crystal & symmetry & functional & cell parameter a [Å] & unit cell dimension b [Å] & length of lattice vector c [Å] & lab value \\
\hline
BaV2O5(SeO3) & Pnma & PBE+D3 & 13.980 & 5.399 & 9.050 & a = 13.929, b = 5.379, c = 8.985 Å (296 K, diffraction, on the paper's own axes) \\